Calculations on YAgSSe (Cmm2) (+0.75% uniaxial strain along [010]) with PET-OMat-S (machine-learned potential) yield an energy relative to the unstrained cell of 0.337 meV/atom and a uniaxial stress, positive in tension of 0.608 GPa.

Calculations on ErPtBi (F-43m) (on the lattice of ErPtSb) with PBEsol+SOC yield a density of states within about 0.2 eV of the Fermi level of 2.428 states/eV per atom, a largest spin moment on one atom of 2.476 μB and a largest orbital moment on one atom, in size of 3.288 μB.

Calculations on Cu2VS4 (No. 111) (+0.8% biaxial strain in the (001) plane) with LDA yield a density of states within about 0.2 eV of the Fermi level of 0.721 states/eV per atom, an energy relative to the unstrained cell of 0.982 meV/atom and a mean in-plane stress, positive in tension of 0.900 GPa.

With PBEsol, we obtain for Ca2Rh3Ni (R-3m) (-2% uniaxial strain along [1-100]) a lowest optical phonon at the zone centre (negative if imaginary) of 99.00 cm⁻¹.

Calculations on Sc4AsSb2Bi (No. 10) with r2SCAN+rVV10 yield a density of states within about 0.4 eV of the Fermi level of 0.171 states/eV per atom.

With evGW@r2SCAN, we obtain for Ti2Pt2InBi (No. 122) a computed band gap of 1.05 eV.

Calculations on Al3GaN2P2 (No. 35) with HSE06 yield a bulk modulus of 129 GPa.

As measured, SiS2 (Ibam) has a density of 2020 kg/m³ (298 K). With r2SCAN+D3(BJ), we obtain for SiS2 (P42/nmc) a lattice constant a of 3.358 Å, a lattice constant c of 11.06 Å, a density of 2.456 g/cm³, a mean distance to the nearest neighbour of 2.147 Å and a mean distance from Si to its 4 nearest neighbours of 2.147 Å.

With r2SCAN, we obtain for wurtzite MgSe (+2% biaxial strain in the (0001) plane) a volume of 26.8 Å³ per atom.

Calculations on Fr2NbSeI5 (No. 107) with r2SCAN+D3(BJ)-ATM yield a volume of 42.5 Å³ per atom.

With SCAN, we obtain for YScV2O8 (No. 119) a hole mass (harmonic mean over directions) of 4.071 m_e.

Calculations on CdZn3Se2STe (No. 8) with LAK yield a hole mass (harmonic mean over directions) of 0.340 m_e.

As measured, Ga3AlN4 (alloy, P63mc) has a band gap of 3.95 eV (film, 106 nm, 300 K, spectroscopic ellipsometry). With r2SCAN, we obtain for Ga3AlN4 (No. 121) (+2.4% biaxial strain in the (001) plane, other dimensions held) a computed band gap of 2.41 eV.

Calculations on InGa3S2Te4 (P1) with TASK yield a hole mass (harmonic mean over directions) of 0.543 m_e.

Calculations on CdMgZnSSe2 (No. 9) (+1.5% uniaxial strain along [010], other dimensions held) with r2SCAN yield a computed smallest direct gap of 2.080 eV.

With HSE06, we obtain for LiFeZr2O6 (No. 146) a net magnetic moment of 0.50 μB per atom.